Relaxed structures from a DFT study of Mo on Ge's site in Ge (Fd-3m)

They can include metastable forms and reference structures, such as a clean host or a free molecule. Learned potentials proposed many of the starting structures, and made any amorphous part.

A periodic cell (Ge53Mo, charge -3, atomic moments summing to 0.6 μB), relaxed in r2SCAN with forces of up to 0.15 eV/Å left:
54
Lattice="8.5147 -8.5147 0 8.5147 0 8.5147 0 -8.5147 8.5147" pbc="T T T"
Ge 4.965 -3.535 2.037
Ge 1.958 -0.554 2.03
Ge 7.928 -6.533 2.059
Ge 9.254 -10.589 3.523
Ge 6.421 -7.774 3.534
Ge 3.572 -4.934 3.54
Ge 4.982 -6.383 4.93
Ge 2.12 -3.521 4.926
Ge 7.817 -3.547 4.946
Ge 4.953 -0.69 4.937
Ge 7.787 -9.236 4.96
Ge 10.651 -6.369 4.964
Ge 9.279 -13.448 6.377
Ge 6.385 -10.642 6.415
Ge 12.068 -10.647 6.379
Ge 3.578 -7.751 6.376
Ge 9.218 -7.803 6.387
Ge 6.377 -4.957 6.381
Ge 7.801 -12.09 7.803
Ge 4.938 -9.224 7.801
Ge 10.644 -9.227 7.807
Ge 7.796 -6.379 7.81
Ge 13.504 -6.379 7.801
Ge 2.22 -6.304 7.795
Ge 4.966 -3.543 7.807
Ge 10.644 -3.52 7.803
Ge 7.773 -0.728 7.882
Mo 9.245 -16.264 9.035
Ge 12.092 -13.447 9.224
Ge 9.22 -10.656 9.234
Ge 14.875 -10.664 9.216
Ge 6.367 -7.803 9.238
Ge 12.075 -7.802 9.235
Ge 9.221 -4.949 9.239
Ge 6.439 -13.54 9.28
Ge 3.477 -10.575 9.276
Ge 10.637 -12.08 10.658
Ge 7.8 -9.225 10.652
Ge 13.498 -9.227 10.655
Ge 4.941 -6.385 10.661
Ge 10.645 -6.381 10.652
Ge 7.796 -3.526 10.659
Ge 12.001 -16.354 12.044
Ge 9.184 -13.526 12.05
Ge 14.903 -13.489 12.083
Ge 6.359 -10.663 12.061
Ge 12.05 -10.635 12.08
Ge 9.223 -7.802 12.092
Ge 13.477 -12.06 13.492
Ge 10.641 -9.223 13.52
Ge 7.801 -6.384 13.522
Ge 14.885 -16.371 14.918
Ge 12.058 -13.481 14.928
Ge 9.17 -10.645 14.926

A periodic cell (Ge127Mo, atomic moments summing to 1.7 μB), relaxed in r2SCAN:
128
Lattice="11.353 -11.353 0 11.353 0 11.353 0 -11.353 11.353" pbc="T T T"
Ge 7.797 -6.378 2.135
Ge 4.976 -3.557 2.135
Ge 10.623 -9.202 2.152
Ge 2.151 -0.732 2.152
Ge 6.383 -7.807 3.549
Ge 3.544 -4.969 3.55
Ge 12.063 -13.493 3.562
Ge 9.212 -10.64 3.561
Ge 10.644 -12.061 4.97
Ge 7.794 -9.224 4.981
Ge 13.483 -9.225 4.97
Ge 4.965 -6.389 4.968
Ge 10.644 -6.376 4.98
Ge 2.127 -3.559 4.981
Ge 7.809 -3.547 4.968
Ge 4.979 -0.711 4.98
Ge 12.054 -16.325 6.391
Ge 9.222 -13.481 6.382
Ge 14.9 -13.482 6.388
Ge 6.378 -10.649 6.39
Ge 12.063 -10.642 6.388
Ge 3.543 -7.809 6.383
Ge 9.224 -7.805 6.388
Ge 6.386 -4.967 6.383
Ge 10.639 -14.898 7.807
Ge 7.804 -12.065 7.805
Ge 13.484 -12.061 7.807
Ge 4.966 -9.223 7.803
Ge 10.647 -9.223 7.808
Ge 16.325 -9.22 7.806
Ge 2.128 -6.386 7.801
Ge 7.803 -6.387 7.804
Ge 13.489 -6.385 7.806
Ge 4.966 -3.552 7.804
Ge 10.642 -3.552 7.801
Ge 7.803 -0.714 7.8
Ge 12.057 -19.149 9.216
Ge 9.221 -16.318 9.224
Ge 14.896 -16.321 9.224
Ge 6.383 -13.482 9.224
Ge 12.063 -13.48 9.224
Ge 17.739 -13.484 9.221
Ge 3.554 -10.646 9.218
Ge 9.223 -10.643 9.221
Ge 14.906 -10.64 9.223
Ge 6.383 -7.806 9.223
Ge 12.066 -7.801 9.223
Ge 9.224 -4.968 9.222
Ge 10.638 -17.739 10.644
Ge 7.805 -14.898 10.644
Ge 13.477 -14.905 10.644
Ge 4.967 -12.064 10.646
Ge 10.646 -12.059 10.642
Ge 16.324 -12.062 10.643
Ge 2.142 -9.208 10.626
Ge 7.802 -9.228 10.643
Ge 13.485 -9.224 10.642
Ge 19.16 -9.225 10.647
Ge 4.969 -6.383 10.641
Ge 10.648 -6.383 10.643
Ge 16.323 -6.386 10.642
Ge 7.801 -3.555 10.641
Ge 13.485 -3.548 10.645
Ge 10.627 -0.726 10.623
Mo 12.063 -21.999 12.07
Ge 9.213 -19.147 12.068
Ge 14.907 -19.15 12.065
Ge 6.386 -16.319 12.06
Ge 12.057 -16.322 12.064
Ge 17.737 -16.321 12.063
Ge 3.559 -13.493 12.067
Ge 9.226 -13.478 12.06
Ge 14.901 -13.482 12.055
Ge 20.568 -13.49 12.063
Ge 6.385 -10.646 12.065
Ge 12.065 -10.641 12.062
Ge 17.739 -10.642 12.065
Ge 9.224 -7.805 12.054
Ge 14.902 -7.804 12.06
Ge 12.066 -4.964 12.064
Ge 13.479 -17.739 13.483
Ge 10.644 -14.897 13.482
Ge 16.319 -14.9 13.477
Ge 7.809 -12.062 13.483
Ge 13.485 -12.065 13.478
Ge 19.159 -12.062 13.483
Ge 4.966 -9.227 13.483
Ge 10.643 -9.223 13.478
Ge 16.318 -9.225 13.482
Ge 7.807 -6.388 13.476
Ge 13.482 -6.389 13.482
Ge 10.645 -3.548 13.483
Ge 14.913 -21.999 14.915
Ge 17.738 -19.157 14.894
Ge 12.061 -19.146 14.914
Ge 9.228 -16.318 14.902
Ge 14.902 -16.321 14.894
Ge 20.576 -16.32 14.895
Ge 6.389 -13.48 14.902
Ge 12.065 -13.48 14.899
Ge 17.74 -13.483 14.895
Ge 9.226 -10.64 14.899
Ge 14.899 -10.645 14.899
Ge 12.06 -7.806 14.899
Ge 16.321 -17.739 16.315
Ge 13.486 -14.902 16.316
Ge 19.159 -14.901 16.315
Ge 10.648 -12.06 16.317
Ge 16.321 -12.067 16.316
Ge 7.805 -9.221 16.315
Ge 13.478 -9.229 16.317
Ge 10.641 -6.386 16.316
Ge 17.746 -21.99 17.742
Ge 14.904 -19.157 17.736
Ge 20.575 -19.156 17.735
Ge 12.07 -16.314 17.742
Ge 17.74 -16.32 17.733
Ge 9.229 -13.479 17.735
Ge 14.903 -13.484 17.735
Ge 12.062 -10.644 17.742
Ge 19.159 -17.737 19.155
Ge 16.323 -14.902 19.154
Ge 13.486 -12.066 19.156
Ge 10.64 -9.221 19.156
Ge 20.568 -21.995 20.567
Ge 17.745 -19.156 20.578
Ge 14.905 -16.316 20.577
Ge 12.066 -13.49 20.567

A periodic cell (Ge127Mo, charge -2), relaxed in r2SCAN:
128
Lattice="11.353 -11.353 0 11.353 0 11.353 0 -11.353 11.353" pbc="T T T"
Ge 10.676 -9.256 2.1
Ge 7.801 -6.383 2.117
Ge 4.971 -3.553 2.117
Ge 2.096 -0.677 2.094
Ge 12.082 -13.473 3.539
Ge 9.231 -10.624 3.539
Ge 6.394 -7.803 3.549
Ge 3.548 -4.959 3.549
Ge 10.641 -12.066 4.954
Ge 7.806 -9.238 4.965
Ge 13.484 -9.222 4.953
Ge 4.967 -6.386 4.962
Ge 10.656 -6.386 4.966
Ge 2.115 -3.547 4.965
Ge 7.806 -3.548 4.962
Ge 4.967 -0.696 4.965
Ge 12.066 -16.317 6.381
Ge 9.23 -13.476 6.381
Ge 14.902 -13.482 6.375
Ge 6.388 -10.64 6.381
Ge 12.062 -10.643 6.371
Ge 3.552 -7.799 6.393
Ge 9.223 -7.804 6.376
Ge 6.385 -4.966 6.384
Ge 10.639 -14.906 7.803
Ge 7.801 -12.069 7.804
Ge 13.48 -12.063 7.798
Ge 4.974 -9.236 7.798
Ge 10.645 -9.227 7.799
Ge 16.324 -9.22 7.803
Ge 2.115 -6.38 7.799
Ge 7.809 -6.388 7.803
Ge 13.487 -6.382 7.803
Ge 10.655 -3.554 7.799
Ge 4.965 -3.545 7.804
Ge 7.8 -0.697 7.8
Ge 12.087 -19.161 9.226
Ge 9.231 -16.33 9.23
Ge 14.905 -16.328 9.219
Ge 6.376 -13.475 9.231
Ge 12.065 -13.487 9.222
Ge 17.747 -13.484 9.22
Ge 3.547 -10.62 9.223
Ge 9.218 -10.64 9.222
Ge 14.905 -10.648 9.22
Ge 6.378 -7.8 9.218
Ge 12.058 -7.799 9.221
Ge 9.22 -4.958 9.22
Ge 10.644 -17.756 10.642
Ge 7.802 -14.906 10.636
Ge 13.483 -14.912 10.644
Ge 4.952 -12.062 10.642
Ge 10.64 -12.067 10.641
Ge 16.329 -12.064 10.645
Ge 7.795 -9.223 10.644
Ge 13.485 -9.222 10.639
Ge 19.175 -9.225 10.643
Ge 10.643 -6.377 10.645
Ge 16.324 -6.383 10.637
Ge 13.482 -3.532 10.643
Ge 2.109 -9.248 10.666
Ge 4.971 -6.383 10.655
Ge 7.804 -3.549 10.656
Ge 10.669 -0.688 10.668
Ge 14.897 -19.161 12.04
Ge 20.581 -13.476 12.042
Mo 12.063 -21.995 12.053
Ge 9.229 -19.162 12.086
Ge 6.386 -16.32 12.066
Ge 12.062 -16.332 12.061
Ge 17.739 -16.318 12.057
Ge 3.545 -13.478 12.085
Ge 9.218 -13.486 12.064
Ge 14.904 -13.486 12.059
Ge 6.373 -10.643 12.061
Ge 12.062 -10.643 12.062
Ge 17.751 -10.643 12.061
Ge 9.219 -7.8 12.059
Ge 14.904 -7.801 12.063
Ge 12.062 -4.953 12.062
Ge 13.484 -17.753 13.482
Ge 10.645 -14.908 13.481
Ge 16.323 -14.904 13.487
Ge 7.798 -12.062 13.482
Ge 13.486 -12.067 13.485
Ge 19.171 -12.065 13.483
Ge 4.953 -9.223 13.482
Ge 10.64 -9.221 13.485
Ge 16.327 -9.225 13.482
Ge 7.802 -6.383 13.487
Ge 13.481 -6.379 13.481
Ge 10.642 -3.534 13.483
Ge 14.892 -22.017 14.892
Ge 12.043 -19.163 14.893
Ge 17.73 -19.163 14.893
Ge 9.222 -16.328 14.901
Ge 14.895 -16.328 14.893
Ge 20.582 -16.312 14.894
Ge 6.378 -13.484 14.902
Ge 12.06 -13.485 14.905
Ge 17.746 -13.476 14.894
Ge 9.22 -10.645 14.905
Ge 14.904 -10.641 14.904
Ge 12.064 -7.801 14.905
Ge 16.318 -17.742 16.32
Ge 13.49 -14.905 16.322
Ge 19.16 -14.9 16.32
Ge 10.643 -12.064 16.328
Ge 16.323 -12.07 16.322
Ge 7.802 -9.217 16.322
Ge 13.483 -9.223 16.329
Ge 10.637 -6.383 16.323
Ge 17.737 -22.001 17.734
Ge 14.893 -19.165 17.734
Ge 20.585 -19.167 17.747
Ge 12.058 -16.321 17.734
Ge 17.738 -16.32 17.74
Ge 9.219 -13.486 17.745
Ge 14.892 -13.473 17.746
Ge 12.062 -10.642 17.748
Ge 19.16 -17.744 19.159
Ge 16.317 -14.899 19.159
Ge 13.481 -12.061 19.172
Ge 10.645 -9.226 19.174
Ge 20.58 -22.022 20.579
Ge 17.748 -19.166 20.584
Ge 14.893 -16.31 20.585
Ge 12.04 -13.48 20.576

A periodic cell (Ge127Mo, charge -1, atomic moments summing to 0.9 μB), relaxed in r2SCAN with forces of up to 0.11 eV/Å left:
128
Lattice="11.353 -11.353 0 11.353 0 11.353 0 -11.353 11.353" pbc="T T T"
Ge 10.639 -9.223 2.103
Ge 7.8 -6.38 2.123
Ge 4.97 -3.555 2.123
Ge 2.134 -0.71 2.105
Ge 6.394 -7.811 3.547
Ge 3.546 -4.965 3.549
Ge 12.09 -13.482 3.553
Ge 9.228 -10.624 3.551
Ge 10.647 -12.065 4.957
Ge 7.804 -9.232 4.979
Ge 13.476 -9.223 4.958
Ge 4.971 -6.389 4.96
Ge 10.648 -6.378 4.98
Ge 2.123 -3.558 4.98
Ge 7.802 -3.545 4.959
Ge 4.969 -0.703 4.98
Ge 12.063 -16.325 6.39
Ge 9.229 -13.478 6.376
Ge 14.903 -13.488 6.388
Ge 6.381 -10.644 6.388
Ge 12.061 -10.644 6.379
Ge 3.551 -7.805 6.381
Ge 9.22 -7.799 6.388
Ge 6.386 -4.966 6.382
Ge 10.64 -14.903 7.802
Ge 7.805 -12.067 7.801
Ge 13.48 -12.064 7.802
Ge 4.965 -9.23 7.8
Ge 10.642 -9.226 7.802
Ge 16.318 -9.22 7.801
Ge 2.125 -6.389 7.798
Ge 7.801 -6.385 7.809
Ge 13.484 -6.385 7.8
Ge 4.972 -3.55 7.81
Ge 10.645 -3.547 7.798
Ge 7.807 -0.704 7.799
Ge 12.085 -19.163 9.224
Ge 9.23 -16.328 9.223
Ge 14.899 -16.325 9.22
Ge 6.381 -13.478 9.223
Ge 12.062 -13.485 9.222
Ge 17.746 -13.479 9.223
Ge 3.542 -10.63 9.219
Ge 9.218 -10.642 9.222
Ge 14.903 -10.646 9.22
Ge 6.377 -7.805 9.223
Ge 12.06 -7.802 9.22
Ge 9.225 -4.963 9.22
Ge 10.648 -17.751 10.638
Ge 7.805 -14.905 10.634
Ge 13.479 -14.909 10.644
Ge 4.958 -12.062 10.637
Ge 10.64 -12.064 10.64
Ge 16.328 -12.059 10.644
Ge 7.796 -9.227 10.645
Ge 13.483 -9.225 10.639
Ge 19.168 -9.226 10.637
Ge 4.968 -6.382 10.649
Ge 10.647 -6.38 10.644
Ge 16.319 -6.384 10.633
Ge 7.808 -3.549 10.647
Ge 13.477 -3.537 10.638
Ge 2.136 -9.227 10.67
Ge 10.638 -0.709 10.666
Mo 12.064 -21.999 12.061
Ge 9.216 -19.15 12.064
Ge 14.907 -19.15 12.068
Ge 6.385 -16.32 12.057
Ge 12.059 -16.329 12.063
Ge 17.741 -16.317 12.06
Ge 3.554 -13.489 12.063
Ge 9.219 -13.485 12.059
Ge 14.902 -13.483 12.055
Ge 20.572 -13.487 12.069
Ge 6.375 -10.646 12.063
Ge 12.06 -10.643 12.061
Ge 17.749 -10.64 12.062
Ge 9.222 -7.803 12.055
Ge 14.903 -7.803 12.058
Ge 12.064 -4.957 12.063
Ge 13.474 -17.748 13.489
Ge 10.642 -14.904 13.48
Ge 16.32 -14.901 13.48
Ge 7.801 -12.064 13.479
Ge 13.483 -12.066 13.48
Ge 19.167 -12.057 13.489
Ge 4.958 -9.231 13.49
Ge 10.64 -9.221 13.482
Ge 16.323 -9.225 13.479
Ge 7.807 -6.384 13.481
Ge 13.482 -6.385 13.479
Ge 10.652 -3.539 13.491
Ge 14.896 -22.014 14.907
Ge 12.035 -19.156 14.905
Ge 17.736 -19.16 14.892
Ge 9.224 -16.323 14.903
Ge 14.898 -16.324 14.892
Ge 20.582 -16.315 14.895
Ge 6.375 -13.477 14.9
Ge 12.06 -13.484 14.9
Ge 17.742 -13.478 14.893
Ge 9.219 -10.643 14.899
Ge 14.904 -10.644 14.899
Ge 12.064 -7.804 14.901
Ge 16.319 -17.741 16.314
Ge 13.485 -14.904 16.317
Ge 19.159 -14.9 16.315
Ge 10.644 -12.06 16.319
Ge 16.321 -12.069 16.32
Ge 7.804 -9.22 16.319
Ge 13.482 -9.229 16.321
Ge 10.642 -6.385 16.319
Ge 17.742 -21.995 17.74
Ge 14.894 -19.161 17.728
Ge 20.582 -19.161 17.74
Ge 12.062 -16.313 17.741
Ge 17.739 -16.321 17.733
Ge 9.221 -13.482 17.733
Ge 14.895 -13.48 17.74
Ge 12.061 -10.643 17.744
Ge 19.159 -17.74 19.154
Ge 16.32 -14.901 19.154
Ge 13.481 -12.066 19.162
Ge 10.645 -9.221 19.164
Ge 20.581 -22.011 20.573
Ge 17.743 -19.163 20.575
Ge 14.893 -16.312 20.575
Ge 12.041 -13.477 20.572

A periodic cell (Ge53Mo, net moment 2 μB), relaxed in HSE06:
54
Lattice="8.5147 -8.5147 0 8.5147 0 8.5147 0 -8.5147 8.5147" pbc="T T T"
Ge 4.967 -3.547 2.123
Ge 7.748 -6.317 2.18
Ge 2.197 -0.77 2.182
Ge 9.214 -10.662 3.561
Ge 6.365 -7.808 3.56
Ge 3.546 -4.968 3.551
Ge 7.807 -9.218 4.959
Ge 4.949 -6.393 4.976
Ge 10.645 -6.387 4.964
Ge 2.121 -3.565 4.977
Ge 7.814 -3.532 4.974
Ge 4.984 -0.701 4.974
Ge 9.22 -13.493 6.392
Ge 6.386 -10.64 6.376
Ge 12.061 -10.64 6.379
Ge 3.532 -7.801 6.393
Ge 9.225 -7.804 6.389
Ge 6.388 -4.968 6.379
Ge 7.811 -12.052 7.786
Ge 4.973 -9.214 7.785
Ge 10.645 -9.224 7.797
Ge 2.074 -6.435 7.81
Ge 7.804 -6.384 7.797
Ge 13.477 -6.392 7.789
Ge 10.641 -3.557 7.789
Ge 4.964 -3.55 7.781
Ge 7.847 -0.673 7.789
Ge 6.375 -13.467 9.195
Ge 12.049 -13.494 9.172
Ge 3.562 -10.654 9.194
Ge 9.226 -10.644 9.227
Ge 14.91 -10.635 9.172
Ge 6.384 -7.802 9.226
Ge 12.065 -7.806 9.227
Ge 9.223 -4.964 9.227
Mo 9.21 -16.337 9.378
Ge 10.66 -12.07 10.615
Ge 7.808 -9.22 10.635
Ge 13.496 -9.233 10.615
Ge 4.957 -6.371 10.615
Ge 10.642 -6.387 10.635
Ge 7.794 -3.535 10.616
Ge 14.9 -13.477 12.045
Ge 12.068 -10.641 12.044
Ge 12.087 -16.305 12.076
Ge 9.244 -13.46 12.075
Ge 6.39 -10.64 12.065
Ge 9.226 -7.804 12.067
Ge 13.484 -12.059 13.459
Ge 10.655 -9.226 13.465
Ge 7.801 -6.377 13.465
Ge 14.913 -16.313 14.901
Ge 12.069 -13.479 14.892
Ge 9.238 -10.635 14.9

A periodic cell (Ge53Mo, charge -1, net moment 1 μB), relaxed in HSE06:
54
Lattice="8.5147 -8.5147 0 8.5147 0 8.5147 0 -8.5147 8.5147" pbc="T T T"
Ge 7.77 -6.36 2.113
Ge 4.967 -3.546 2.107
Ge 2.163 -0.743 2.122
Ge 9.247 -10.649 3.558
Ge 6.387 -7.791 3.555
Ge 3.553 -4.964 3.553
Ge 7.812 -9.223 4.953
Ge 4.962 -6.398 4.97
Ge 10.637 -6.384 4.953
Ge 2.116 -3.566 4.978
Ge 7.823 -3.529 4.972
Ge 4.974 -0.692 4.967
Ge 9.25 -13.504 6.402
Ge 6.392 -10.641 6.377
Ge 12.063 -10.642 6.38
Ge 3.538 -7.789 6.387
Ge 9.225 -7.804 6.389
Ge 6.39 -4.963 6.378
Ge 7.816 -12.064 7.781
Ge 4.969 -9.216 7.78
Ge 10.646 -9.225 7.802
Ge 2.103 -6.439 7.833
Ge 7.803 -6.384 7.801
Ge 13.477 -6.39 7.782
Ge 4.97 -3.545 7.79
Ge 10.633 -3.546 7.783
Ge 7.834 -0.65 7.83
Ge 6.377 -13.473 9.198
Ge 12.057 -13.482 9.184
Ge 3.556 -10.651 9.197
Ge 9.225 -10.651 9.23
Ge 14.911 -10.637 9.186
Ge 6.376 -7.802 9.23
Ge 12.072 -7.807 9.232
Ge 9.224 -4.959 9.23
Mo 9.228 -16.325 9.331
Ge 10.648 -12.08 10.632
Ge 7.806 -9.222 10.637
Ge 13.502 -9.231 10.633
Ge 4.948 -6.375 10.63
Ge 10.644 -6.387 10.639
Ge 7.804 -3.529 10.633
Ge 14.905 -13.481 12.049
Ge 12.061 -10.641 12.049
Ge 12.06 -16.327 12.066
Ge 9.203 -13.482 12.064
Ge 6.383 -10.644 12.067
Ge 9.224 -7.804 12.075
Ge 13.483 -12.061 13.461
Ge 10.65 -9.233 13.478
Ge 7.801 -6.373 13.478
Ge 14.909 -16.328 14.903
Ge 12.057 -13.48 14.891
Ge 9.203 -10.62 14.916

A periodic cell (Ge53Mo, charge -2), relaxed in HSE06:
54
Lattice="8.5147 -8.5147 0 8.5147 0 8.5147 0 -8.5147 8.5147" pbc="T T T"
Ge 7.859 -6.446 2.097
Ge 4.969 -3.546 2.072
Ge 2.072 -0.657 2.099
Ge 9.249 -10.626 3.548
Ge 6.402 -7.778 3.547
Ge 3.562 -4.95 3.549
Ge 7.8 -9.228 4.955
Ge 4.964 -6.402 4.957
Ge 10.649 -6.382 4.956
Ge 2.111 -3.551 4.96
Ge 7.829 -3.542 4.957
Ge 4.972 -0.686 4.955
Ge 9.255 -13.483 6.396
Ge 6.389 -10.64 6.394
Ge 12.064 -10.639 6.373
Ge 3.547 -7.771 6.393
Ge 9.224 -7.804 6.386
Ge 6.388 -4.965 6.373
Ge 7.803 -12.078 7.793
Ge 4.95 -9.225 7.791
Ge 10.645 -9.225 7.805
Ge 2.121 -6.397 7.826
Ge 7.803 -6.384 7.805
Ge 13.496 -6.384 7.793
Ge 4.969 -3.544 7.784
Ge 10.646 -3.534 7.795
Ge 7.823 -0.689 7.835
Mo 9.231 -16.317 9.203
Ge 6.412 -13.511 9.249
Ge 12.07 -13.471 9.183
Ge 9.223 -10.657 9.233
Ge 3.521 -10.617 9.248
Ge 14.897 -10.647 9.185
Ge 6.37 -7.805 9.232
Ge 12.078 -7.805 9.234
Ge 9.224 -4.953 9.235
Ge 10.651 -12.084 10.639
Ge 7.803 -9.224 10.644
Ge 13.506 -9.23 10.64
Ge 4.944 -6.377 10.638
Ge 10.646 -6.384 10.645
Ge 7.799 -3.524 10.641
Ge 12.043 -16.342 12.058
Ge 9.202 -13.503 12.058
Ge 14.906 -13.485 12.056
Ge 6.373 -10.657 12.064
Ge 12.059 -10.638 12.056
Ge 9.224 -7.804 12.083
Ge 13.482 -12.061 13.471
Ge 10.652 -9.23 13.494
Ge 7.798 -6.378 13.495
Ge 14.904 -16.349 14.912
Ge 12.061 -13.483 14.908
Ge 9.197 -10.639 14.914

A periodic cell (Ge53Mo, charge +2), relaxed in HSE06 with forces of up to 0.15 eV/Å left:
54
Lattice="8.5147 -8.5147 0 8.5147 0 8.5147 0 -8.5147 8.5147" pbc="T T T"
Mo 8.822 -8.227 1.226
Ge 7.796 -6.179 2.132
Ge 2.37 -0.71 2.116
Ge 4.962 -3.558 2.19
Ge 9.217 -10.612 3.503
Ge 6.379 -7.792 3.537
Ge 3.515 -4.984 3.557
Ge 7.827 -9.187 4.947
Ge 4.903 -6.374 5.018
Ge 10.645 -6.39 4.978
Ge 2.119 -3.589 5.003
Ge 7.781 -3.542 4.98
Ge 4.975 -0.737 4.983
Ge 6.403 -10.63 6.334
Ge 12.039 -10.636 6.389
Ge 9.232 -7.798 6.398
Ge 6.392 -4.982 6.393
Ge 9.172 -13.562 6.466
Ge 3.465 -7.848 6.466
Ge 7.903 -0.619 7.669
Ge 7.809 -12.028 7.805
Ge 5.007 -9.216 7.796
Ge 10.636 -9.225 7.806
Ge 7.805 -6.392 7.802
Ge 13.458 -6.396 7.801
Ge 4.929 -3.581 7.765
Ge 10.64 -3.575 7.796
Ge 1.765 -6.744 8.079
Ge 11.974 -13.57 9.2
Ge 6.32 -13.416 9.161
Ge 3.629 -10.716 9.152
Ge 9.223 -10.63 9.237
Ge 14.919 -10.622 9.207
Ge 6.404 -7.806 9.235
Ge 12.047 -7.801 9.224
Ge 9.231 -4.981 9.217
Ge 10.663 -12.048 10.615
Ge 7.81 -9.22 10.645
Ge 13.487 -9.209 10.618
Ge 4.991 -6.359 10.612
Ge 10.63 -6.398 10.641
Ge 7.82 -3.543 10.605
Ge 14.905 -13.449 12.04
Ge 12.086 -10.643 12.041
Ge 12.145 -16.259 12.106
Ge 9.283 -13.415 12.105
Ge 6.4 -10.631 12.067
Ge 9.218 -7.809 12.068
Ge 13.486 -12.057 13.47
Ge 10.656 -9.227 13.452
Ge 7.8 -6.373 13.453
Ge 14.869 -16.278 14.858
Ge 12.073 -13.478 14.886
Ge 9.273 -10.676 14.856

A periodic cell (Ge53Mo, charge -4), relaxed in HSE06:
54
Lattice="8.5147 -8.5147 0 8.5147 0 8.5147 0 -8.5147 8.5147" pbc="T T T"
Ge 2.116 -0.361 1.768
Ge 4.868 -3.649 2.262
Ge 9.393 -10.49 3.432
Ge 6.538 -7.635 3.433
Ge 3.468 -5.05 3.761
Ge 7.854 -9.175 4.839
Ge 10.643 -6.387 4.952
Ge 4.861 -6.615 5.121
Ge 1.904 -3.655 5.119
Ge 7.701 -3.63 5.071
Ge 4.884 -0.814 5.074
Ge 6.433 -10.588 6.326
Ge 9.217 -7.811 6.404
Ge 12.008 -10.797 6.504
Ge 6.233 -5.023 6.5
Ge 8.93 -13.808 6.74
Ge 3.213 -8.1 6.749
Ge 2.936 -5.58 7.058
Ge 7.685 -12.023 7.849
Ge 10.638 -9.241 7.831
Ge 7.786 -6.395 7.832
Ge 13.502 -6.378 7.799
Ge 10.648 -3.531 7.802
Ge 4.998 -9.348 7.858
Ge 4.857 -3.661 8.088
Mo 1.477 -7.032 8.478
Ge 15.044 -10.498 9.044
Ge 6.355 -13.481 9.327
Ge 3.54 -10.68 9.334
Ge 9.202 -10.666 9.27
Ge 6.359 -7.829 9.273
Ge 12.078 -7.804 9.253
Ge 9.222 -4.955 9.255
Ge 11.607 -13.938 9.621
Ge 8.157 -14.902 10.283
Ge 13.628 -9.174 10.602
Ge 7.853 -3.403 10.601
Ge 7.754 -9.276 10.695
Ge 10.639 -6.391 10.681
Ge 10.605 -12.038 10.776
Ge 4.986 -6.431 10.782
Ge 14.943 -13.393 12.011
Ge 12.151 -10.597 12.014
Ge 12.043 -16.435 12.115
Ge 9.117 -13.495 12.112
Ge 6.325 -10.704 12.147
Ge 9.195 -7.834 12.093
Ge 10.634 -9.317 13.442
Ge 7.711 -6.393 13.437
Ge 13.495 -12.047 13.472
Ge 14.89 -16.383 14.904
Ge 12.064 -13.479 14.905
Ge 9.159 -10.658 14.906
Ge 8.195 -8.836 16.291

A periodic cell (Ge53Mo, charge -3, net moment 1 μB), relaxed in HSE06 with forces of up to 0.18 eV/Å left:
54
Lattice="8.5147 -8.5147 0 8.5147 0 8.5147 0 -8.5147 8.5147" pbc="T T T"
Ge 8.143 -6.412 1.814
Ge 2.094 -0.377 1.814
Ge 4.884 -3.633 2.24
Ge 9.353 -10.485 3.432
Ge 6.545 -7.672 3.43
Ge 3.48 -5.039 3.727
Ge 7.841 -9.186 4.87
Ge 10.633 -6.398 4.961
Ge 4.918 -6.572 5.059
Ge 1.949 -3.596 5.057
Ge 7.706 -3.618 5.08
Ge 4.895 -0.809 5.082
Ge 6.42 -10.606 6.339
Ge 9.212 -7.816 6.413
Ge 12.007 -10.784 6.508
Ge 6.247 -5.025 6.503
Ge 8.985 -13.635 6.609
Ge 3.385 -8.05 6.611
Ge 2.89 -5.632 7.031
Ge 10.633 -9.24 7.839
Ge 7.785 -6.4 7.841
Ge 13.49 -6.384 7.812
Ge 10.647 -3.545 7.812
Ge 8.132 -0.383 7.825
Ge 7.681 -12.014 7.868
Ge 5.008 -9.352 7.871
Ge 4.841 -3.679 8.068
Mo 1.426 -7.089 8.505
Ge 15.011 -10.531 9.072
Ge 6.365 -13.504 9.324
Ge 3.52 -10.67 9.328
Ge 9.196 -10.652 9.282
Ge 6.368 -7.833 9.283
Ge 12.071 -7.81 9.261
Ge 9.218 -4.961 9.262
Ge 11.658 -13.876 9.568
Ge 13.607 -9.187 10.613
Ge 7.84 -3.425 10.611
Ge 7.76 -9.267 10.72
Ge 10.637 -6.394 10.682
Ge 10.584 -12.046 10.769
Ge 4.972 -6.443 10.77
Ge 14.928 -13.407 12.019
Ge 12.135 -10.613 12.019
Ge 12.039 -16.431 12.122
Ge 9.118 -13.502 12.122
Ge 9.206 -7.822 12.111
Ge 6.324 -10.702 12.152
Ge 13.484 -12.057 13.478
Ge 10.634 -9.316 13.458
Ge 7.716 -6.39 13.457
Ge 14.893 -16.371 14.925
Ge 12.057 -13.491 14.907
Ge 9.172 -10.655 14.93
